First-principles data

Within DFT (PBEsol), GaInMn6N2 in P4/mmm, #123 (-4.5% (001) biaxial strain) is found to have an out-of-plane strain normal to (001) of 3.872 %.

Ti2BiNaO6 in Cmm2, #35 (pressure: 4 GPa) was studied in SevenNet-0+D3(BJ) (machine-learned potential), where its volume equals 11.8 Å³/atom.

Ag3Au in R-3m, #166 was studied in DFT (PBE), where its density of electronic states g(E) within roughly 0.2 eV on either side of the Fermi level equals 0.254 states/eV per atom and its mean Fermi velocity ⟨vF⟩ equals 13.34 10⁵ m/s.

As measured, Si0.75Ge0.25 (diamond-type random alloy, Fd-3m) has a highest zone-centre phonon of 502 cm⁻¹ (film, 300 K, Raman scattering). GeSi3 in Pmn21, #31 (+3% (010) biaxial strain) was studied in Tersoff (force field) (remark: without LO-TO splitting), where its highest-frequency Γ mode without LO–TO splitting equals 503 cm-1.

ZnPbSSe in P3m1, #156 was studied in rev-vdW-DF2, where its volume equals 24.5 Å³/atom.

Zr10SiAsSb6 in P-31m was studied in DFT-LDA, where its density of electronic states g(E) within roughly 0.4 eV on either side of the Fermi level equals 0.495 states/eV per atom.

Within MACE-MPA-0 (machine-learned potential), Ti2SrBaO6 in P4/mmm, #123 (-1% uniaxial deformation along [110]) is found to have a volume of 12.6 Å³/atom.

SnZrO4 in Cmmm, #65 was studied in GW (G0W0@PBE), where its calculated band gap equals 3.69 eV.

InScYN3 in Pm, #6 was studied in r2SCAN meta-GGA, where its ρ equals 6.202 g/cm3, its mean nearest-neighbour distance equals 2.316 Å, its unit-cell parameter a equals 5.728 Å, its cell parameter along the b axis equals 3.340 Å, its lattice parameter c equals 8.137 Å and its β (conventional cell) equals 90.71 degrees.

Experimentally, In2Si2O7 (C2/m) has a = 6.626, b = 8.604, c = 4.707 Å (single crystal, 300 K, single-crystal X-ray diffraction, on the paper's own axes). Experimentally, unstrained In2Si2O7 (C2/m) has a density of 5112 kg/m³. thortveitite-type In2Si2O7 (+3% (100) biaxial strain) was studied in DFT-LDA, where its unit-cell parameter a equals 6.406 Å, its cell parameter along the b axis equals 8.817 Å, its lattice parameter c equals 4.845 Å, its ρ equals 4.967 g/cm3, its mean nearest-neighbour distance equals 1.730 Å and its shortest center-to-vertex distance in the In coordination polyhedron equals 2.117 Å.

Al3Ga3In2N8 in Pm, #6 (-1% (001) biaxial strain) was studied in DFT (PBEsol), where its E_strain equals 2.911 meV atom⁻¹ and its average of the two in-plane principal stresses (tension taken as positive) equals -3.790 GPa.

Within DFT-LDA, a two-dimensional structure of Bi2Sb2Te3Se3 (biaxial strain ε∥ = +1.6%) is found to have an EA of 5.17 eV.